Simulation summary

* ordered ZnS0.5Se0.5 in R3m, #160: DFT (PBEsol) (remark: without LO-TO splitting) highest zone-center phonon frequency 301 cm-1
* rock-salt silver chloride: PET-OMat-S (machine-learned potential) (remark: without LO-TO splitting) highest zone-center phonon frequency 95 cm-1; vs expt.: highest zone-centre phonon = 119 cm⁻¹ (25 K, far-infrared reflection)
* InScN2 in P3m1: MACE-MPA-0+D3(BJ) (machine-learned potential) volume 14.8 Å³/atom
* CuVTeSe in Pmm2, #25: MACE-MPA-0 (machine-learned potential) (remark: doubtful: it relaxed to a cell whose proportions differ from the given one's by over 8%) formation energy -0.21 eV/atom
* Pd3AgAuIn in P3m1, #156, in the Pd3AgCuIn lattice: DFT-LDA density of states within about 0.2 eV of the Fermi level 0.335 states/eV per atom
* Ge7Si5 in Cm, #8, sheared by +1.5% between the [001] and [010] axes: Tersoff (force field) energy relative to the unstrained cell 0.826 meV/atom, shear stress 0.818 GPa
* AlB3N2As2 in Pmm2, at 2 GPa: rev-vdW-DF2 longest distance from B to its first shell of neighbours 1.720 Å, change in volume -4.258 %
* InGaSnO5 in P2/m, #10: DFT (PBE) theoretical smallest direct gap 1.235 eV
* PtFe in R-3m, #166, biaxially strained by -2% in the (0001) plane: MACE-MPA-0 (machine-learned potential) (remark: not the ground state) energy relative to the unstrained cell 11.94 meV/atom, mean in-plane stress, positive in tension -7.160 GPa
* InGa2AlSe4 in P3m1, #156: HSE06@PBE theoretical band gap 1.50 eV
* YTe2I2, 2D sheet: DFT-LDA electron affinity 4.74 eV
* CoAgInSb in Pmn21, #31: PET-OMat-S (machine-learned potential) volume 20.3 Å³/atom
* CaInAs in P63/mmc, #194: DFT (PBE) volume 26.2 Å³/atom
* HfAuGe in I4/mmm, #139: PET-MAD-S 1.6 (machine-learned potential) lowest optical phonon at the zone centre (negative if imaginary) 31.94 cm⁻¹
* YInGa4Al2N8 in Cm, #8: RPBE (remark: doubtful: it includes the strain energy of another functional's geometry) formation energy -0.66 eV/atom
* sodium ferrite in R-3m, #166, +0.8% [0001] uniaxial strain: r2SCAN meta-GGA net magnetic moment 1.25 μB/atom